First-principles data

| Formula | Symmetry | Case | Functional | Remark | Result | lab value |
|---|---|---|---|---|---|---|
| YSnSe2O | Cmme | substitutional Zr on the Y site, substituted fraction x = 1/6 | HSE06+D3(BJ) | - | mean density of states in a window of roughly ±0.4 eV centred on E_F 0.118 states/eV per atom | - |
| NaAg2AsO4 | I-42m | (100) slab, d_slab = 4.9 Å | HISS | - | calculated smallest direct gap 3.237 eV | - |
| Pt4AgCu5 | P4/mmm | (101) slab, d_slab = 8.1 Å | GGA-PBEsol | - | E_surf 2.01 J m⁻² | - |
| Hf3Zr3AuSb2 | P-62m | (10-10) surface, 13.3 Å film | r2SCAN meta-GGA | - | mean density of states in a window of roughly ±0.2 eV centred on E_F 0.963 states/eV per atom | - |
| Ni2CuIn2 | P-3m1 | (10-10) slab, d_slab = 7.1 Å | r2SCAN meta-GGA | - | E_vac − E_F 4.42 eV | - |
| Sr2ZnPAs | Cmc21 | - | HISS | - | calculated bandgap energy 1.54 eV | - |
| Ag2W2O7 | P-1 | - | r2SCAN meta-GGA | - | cell parameter a 6.014 Å; b-axis lattice constant 7.086 Å; length of lattice vector c 7.604 Å | a = 6.033, b = 7.051, c = 7.735 Å (single crystal, single-crystal XRD, on the paper's own axes) |
| CoCu3 | C2/m | (010) slab, d_slab = 6.1 Å | r2SCAN meta-GGA | - | mean density of states in a window of roughly ±0.2 eV centred on E_F 0.424 states/eV per atom; spin polarisation near the Fermi level -27.22 %; maximum local spin moment 2.013 μ_B | - |
| V15Rh | Pm-3m | neutral missing vanadium atom (site 3 of 4), 32-atom cell, V-rich growth conditions | PET-OMat-S (machine-learned potential) | - | formation energy 2.86 eV | - |
| LiTiFePt | F-43m | (110) slab, d_slab = 6.2 Å | r2SCAN+rVV10 | doubtful | E_vac − E_F 3.93 eV | - |
| CoPd5 | Cmmm | - | HSE06 hybrid DFT | - | calculated bandgap energy 0.00 eV | - |
| Sc5NO5 | C2/m | - | r2SCAN meta-GGA | - | mean density of states in a window of roughly ±0.4 eV centred on E_F 0.245 states/eV per atom | - |